Simulation summary

LDA gives yttrium iron silicide (YFe2Si2) (I4/mmm, tetragonal) (+2% biaxial strain in the (001) plane, other dimensions held) a D(E) averaged from about 0.2 eV below to about 0.2 eV above EF of 0.859 states/eV per atom.

PBE+D3(BJ) predicts that tantalum molybdenum sulfide (TaMoS4) (Cm, monoclinic) has an a of 11.91 Å, a lattice constant b of 3.234 Å, a cell parameter along the c axis of 5.611 Å, a ρ_calc of 6.306 g/cc, a nearest-neighbor distance averaged over all atoms of 2.421 Å and a β (conventional cell) of 99.07 °.

In experiments on unstrained KNbO3 (orthorhombic perovskite, Amm2), the highest zone-centre phonon is 600 cm⁻¹ (ceramic, 300 K, Raman). PBEsol predicts that orthorhombic KNbO3 (+0.75% shear strain between [100] and [010]) (remark: without LO-TO splitting) has a top zone-centre optical mode of 575 1/cm.

Measurements on CuInSe2 (I-42d) find a formation enthalpy of -200 kJ/mol. PBEsol gives copper indium selenide (CuInSe2) (P-4m2, tetragonal) a ΔEf of -0.41 eV per atom.

PBEsol predicts that tin tungsten oxide (SnWO5) (Cc, monoclinic) (-2% uniaxial strain along [010]) has a strain energy Es of 2.104 meV per atom and a σ (uniaxial, tension positive) of -2.582 GPa.

r2SCAN+D3(BJ) predicts that Bi4S3Te3 (C2/m) has a ρ_calc of 6.958 g/cc, a nearest-neighbor distance averaged over all atoms of 2.851 Å, an a of 20.91 Å, a lattice constant b of 4.195 Å, a cell parameter along the c axis of 7.173 Å and a β (conventional cell) of 93.96 °.

LAK predicts that zirconium tantalum tungsten nitride (ZrTaWN3) (P3m1, trigonal) has a D(E) averaged from about 0.2 eV below to about 0.2 eV above EF of 0.429 states/eV per atom.

GFN1-xTB (tight binding) predicts that a sheet of silver bromide (AgBr) has an average in-plane Young's modulus of the sheet of 13.80 N/m.

PBEsol predicts that Ta2NbPS10 (Pmm2, orthorhombic) (at 1.5 GPa) (remark: doubtful: the cells may differ in a second way, such as a distortion that only some of them made, so their differences needn't come from the stated change) has a D(E) averaged from about 0.4 eV below to about 0.4 eV above EF of 0.402 states/eV per atom.

PET-MAD-S 1.6 (machine-learned potential) gives tantalum niobium carbide (Ta5NbC3) (Cm, monoclinic) (-2% biaxial strain in the (100) plane) a volume of 13.5 A^3/atom.

SCAN gives calcium titanium tin oxide (Ca2TiSnO6) (I4/m, tetragonal) (remark: doubtful: it includes the strain energy of another functional's geometry) a ΔEf of -2.99 eV per atom.

PBE gives hafnium zirconium niobium oxide (Hf2ZrNbO8) (Pmm2, orthorhombic) (+0.8% biaxial strain in the (001) plane) (remark: doubtful) a D(E) averaged from about 0.4 eV below to about 0.4 eV above EF of 0.304 states/eV per atom.

Stillinger-Weber (force field) gives ZnHgS2 (P3m1) a volume of 22.3 A^3/atom.

PBE gives scandium indium nitride (Sc3In2N5) (I4/mmm, tetragonal) (+0.5% biaxial strain in the (001) plane) (remark: without LO-TO splitting) a top zone-centre optical mode of 612 1/cm.

SevenNet-0+D3(BJ) (machine-learned potential) gives SrAl2HfO6 (Imm2) (-1.5% uniaxial strain along [100]) a volume of 10.2 A^3/atom.

Measurements on unstrained LaCuOS (P4/nmm) find a band gap of 3.1 eV (298 K). WC predicts that LaCuOS (P4/nmm, tetragonal) (+3% uniaxial strain along [110], other dimensions held) has a theoretical direct band gap of 1.543 eV.

MACE-MPA-0+D3(BJ) (machine-learned potential) predicts that lead aluminum zirconium oxide (PbAl2ZrO6) (I-42m, tetragonal) has a ΔEf of -2.78 eV per atom.

GFN1-xTB (tight binding) gives WSSe (P3m1) a volume of 17.9 A^3/atom.

LDA gives scandium copper tin nitride (Sc2CuSnN4) (P-6m2, hexagonal) a D(E) averaged from about 0.2 eV below to about 0.2 eV above EF of 0.410 states/eV per atom.

PBE gives strontium magnesium silicide (SrMg4Si3) (P4/mmm, tetragonal) a D(E) averaged from about 0.2 eV below to about 0.2 eV above EF of 0.184 states/eV per atom.

PET-OMAD-S (machine-learned potential) gives PbSnF4 (C2221) (+2% biaxial strain in the (010) plane) a strain energy Es of 3.529 meV per atom and a half-trace of the in-plane stress tensor (compression negative) of 1.532 GPa.

PET-OMat-S (machine-learned potential) gives Au3Ga intermetallic (Pm-3m, cubic) a ΔEf of -0.07 eV per atom.

PBE gives BC8 Ge (-1.5% biaxial strain in the (110) plane) a D(E) averaged from about 0.2 eV below to about 0.2 eV above EF of 0.204 states/eV per atom, a strain energy Es of 3.862 meV per atom and a half-trace of the in-plane stress tensor (compression negative) of -1.842 GPa.

r2SCAN predicts that SnSi3C2Ge2 (Pm) has a volume of 15.6 A^3/atom.